According to DFT-PBEsol, LaYRu2Co2B4 in C222 has an average volume per atom of 13.5 Å^3/atom.
At the OFR2 level, Ag2LaAs2 in P-3m1 shows an average volume per atom of 22.6 Å^3/atom.
According to DFT (r2SCAN), ordered ZnSiP₀.₅As₁.₅ in No. 5 (+1% (001) biaxial strain) has an average volume per atom of 21.1 Å^3/atom.
At the non-SCC DFTB (tight binding) level, alpha-quartz SiO2 in P3221 (+0.5% uniaxial strain along [0001]) shows an average volume per atom of 12.4 Å^3/atom. Experimentally, unstrained SiO2 (P3221) has a volume of 13.03 Å³/atom (diffraction).
According to r²SCAN+D3(BJ)-ATM, CrB-type yttrium monosilicide ([100] axis strained uniaxially by -0.8%) has an average volume per atom of 21.4 Å^3/atom.
At the r²SCAN+rVV10 level, ZrSn₂S₅Se in No. 8 shows an average volume per atom of 23.8 Å^3/atom.
At the PET-OMat-S (machine-learned potential) level, NiAs-type aluminum arsenide shows an average volume per atom of 18.7 Å^3/atom. Measurements on AlAs (F-43m) find a volume of 22.67 Å³/atom (diffraction).
According to PET-OMat-S (machine-learned potential), MoPt2Cu in Pmmm has an average volume per atom of 14.6 Å^3/atom.
According to hybrid DFT (HSE06), NaInSnF₆ in No. 149 (+1% (0001) biaxial strain) has an average volume per atom of 19.2 Å^3/atom.
According to HSEsol+SOC, HgMg3O4 in P-4m2 has an average volume per atom of 12.8 Å^3/atom.
According to DFT (r2SCAN), RbNa₂As in No. 225 has an average volume per atom of 26.2 Å^3/atom.
At the DFT (r2SCAN) level, ordered Zn₀.₅Cd₀.₅S₀.₂₅Se₀.₅Te₀.₂₅ in No. 8 shows an average volume per atom of 26.0 Å^3/atom.
According to DFT-PBEsol, ordered Sn₀.₅Ge₀.₅O₂ in No. 119 has an average volume per atom of 12.2 Å^3/atom.
At the DFT (r2SCAN) level, LiNi₂Sb in No. 225 shows an average volume per atom of 13.1 Å^3/atom.
According to hybrid DFT (HSE06), KNaTeBr₄Cl₂ in No. 5 has an average volume per atom of 36.0 Å^3/atom.
According to DFT-PBEsol, V₂CGe MAX phase has an average volume per atom of 11.5 Å^3/atom.